Computed values

## RbLiTeBr<sub>4</sub>Cl<sub>2</sub> (space group C2)
DD-r2SCANH results
calculated electronic band gap: 4.3 eV

## carbonyl sulfide (space group R3m), under an applied pressure of 3 GPa
r2SCAN-L results
electron effective mass: 1.56 m_e

## FeNiAu2 (space group P4mm)
PBEsol+SOC results
magnetic moment: 0.9 Bohr magnetons per atom

## Fe<sub>3</sub>Al<sub>5</sub> (space group P4/mmm)
r²SCAN results
V/N: 12 A^3/atom

## NbMnRuGa (space group F-43m)
LDA results
magnetic moment: 0.2 Bohr magnetons per atom

## Ti<sub>3</sub>PtS<sub>6</sub>Se<sub>2</sub> (space group P3m1)
HSE06+D3(BJ) results
remark: doubtful: it includes the strain energy of another functional's geometry
ΔE<sub>f</sub>: -1.2 eV per atom

## MoGaF6 (space group Fm-3m)
GGA-PBEsol results
electron effective mass: 0.59 m_e

## ZnAl<sub>2</sub>S<sub>2</sub>TeSe (space group P1), same cell size and shape as ZnGa<sub>2</sub>S<sub>2</sub>TeSe
HSE results
average distance from each atom to its closest neighbor: 2.353 angstrom
Al-site bond length averaged over the 4 nearest neighbours: 2.389 angstrom

## FePt<sub>5</sub>Zn<sub>4</sub> (space group P4/mmm)
HSE results
V/N: 14 A^3/atom

## SnHg<sub>3</sub>S<sub>4</sub> (space group P-43m)
BLYP results
electron effective mass: 0.32 m_e

## Cs<sub>2</sub>SnCl<sub>2</sub>At<sub>2</sub> (space group I4/mmm)
SCAN results
hole conductivity effective mass (directional harmonic mean): 0.344 m_e

## AlGaS<sub>2</sub> (space group Cm)
LDA results
calculated electronic band gap: 1.6 eV

## V3Cr2C2N3 (space group R3m)
LDA (VWN) results
density of states within about 0.2 eV of the Fermi energy: 0.878 states/eV per atom
spin polarization near the Fermi level: 27.13 %
largest local spin magnetic moment μ<sub>spin</sub>: 2.066 μB

## Ni<sub>2</sub>GaSnAl (space group P2<sub>1</sub>/m)
mBEEF results
remark: doubtful: it includes the strain energy of another functional's geometry
ΔE<sub>f</sub>: -0.5 eV per atom

## ScPt2Cd (space group Fm-3m)
r2SCAN+SOC results
density of states within about 0.2 eV of the Fermi energy: 0.471 states/eV per atom

## ScZn<sub>3</sub>AlO<sub>6</sub> (space group R3m), -0.75% (11-20) biaxial strain
GGA-PBEsol results
elastic strain energy: 1.248 meV atom⁻¹
direction-averaged in-plane stress σ<sub>ip</sub> (positive for tension): -1.954 GPa

## Ga<sub>4</sub>S<sub>2</sub>Se<sub>3</sub>Te (space group Pm)
rev-vdW-DF2 results
density of states within about 0.2 eV of the Fermi energy: 0.128 states/eV per atom

## LiLuNiSi (space group F-43m)
PET-OMat-S (machine-learned potential) results
V/N: 14 A^3/atom

## NbWMoSe<sub>6</sub> (space group Cm), under an applied pressure of 2 GPa
r2SCAN+D3(BJ) results
lattice parameter a: 12.56 angstrom
lattice parameter b: 3.342 angstrom
lattice parameter c: 9.921 angstrom
ρ<sub>calc</sub>: 7.801 g/cc
average distance from each atom to its closest neighbor: 2.526 angstrom
min. Mo–1NN distance: 2.521 angstrom

## TlLi<sub>2</sub>BiCl<sub>6</sub> (space group R-3)
MS-PBEl results
remark: doubtful: it includes the strain energy of another functional's geometry
ΔE<sub>f</sub>: -1.3 eV per atom

## Cd<sub>5</sub>ZnSTe<sub>5</sub> (space group Pmm2)
r²SCAN results
electron effective mass: 0.10 m_e

## Ge2Sn2STe3 (space group P4mm)
LAK results
remark: doubtful
extinction coefficient k at 589 nm: 3.660

## Ru2Nb2C3 (space group C2/m), +1% biaxial strain in the (010) plane
r²SCAN results
density of states within about 0.2 eV of the Fermi energy: 0.367 states/eV per atom
elastic strain energy: 2.669 meV atom⁻¹
direction-averaged in-plane stress σ<sub>ip</sub> (positive for tension): 3.618 GPa

## BaCaSnBiO6 (space group F-43m), at 12 GPa
TPSS results
density of states within about 0.2 eV of the Fermi energy: 0.103 states/eV per atom

## TaRu2Al5 (space group I4/mmm)
HISS results
density of states within about 0.2 eV of the Fermi energy: 0.473 states/eV per atom

## Fe<sub>6</sub>Si (space group R-3m), FM spin arrangement
GGA-PBEsol results
V/N: 11 A^3/atom

## zinc metastannate (space group R32), same cell size and shape as ZnPbO<sub>3</sub>
GGA-PBEsol results
Voigt–Reuss–Hill shear modulus: 35.07 GPa
Young's modulus (Voigt–Reuss–Hill average): 95.19 GPa
elastic constant C<sub>11</sub>: 194.4 GPa
elastic constant C<sub>12</sub>: 101.6 GPa
elastic constant C<sub>13</sub>: 54.26 GPa

## urea phase IV (CH<sub>4</sub>N<sub>2</sub>O)
PBEsol+D3 results
remark: doubtful
electron effective mass: 3.04 m_e

## Hf<sub>2</sub>RuIr (space group Fm-3m)
MACE-MPA-0 (machine-learned potential) results
v<sub>L</sub> (polycrystal): 3.978 km s⁻¹
transverse acoustic velocity v<sub>T</sub> in polycrystalline form: 1.698 km s⁻¹
Debye temperature from elastic constants: 220.6 K

## rhombohedral Ba<sub>2</sub>BiTaO<sub>6</sub>, under an applied pressure of 6 GPa
HSE06@PBE results
calculated E<sub>g</sub> (direct): 3.542 eV
observed: Ba2BiTaO6 (R-3): band gap 3.2 eV (film, 40 nm, optical absorption)

## HfZr2Hg3 (space group I4/mmm)
GGA-PBEsol results
remark: doubtful: the average over energy may be far from the value at the Fermi level itself, and can even change the other way
density of states within about 0.4 eV of the Fermi energy: 0.769 states/eV per atom

## NiCu (space group Pm-3m)
optB88-vdW results
magnetic moment: 0.1 Bohr magnetons per atom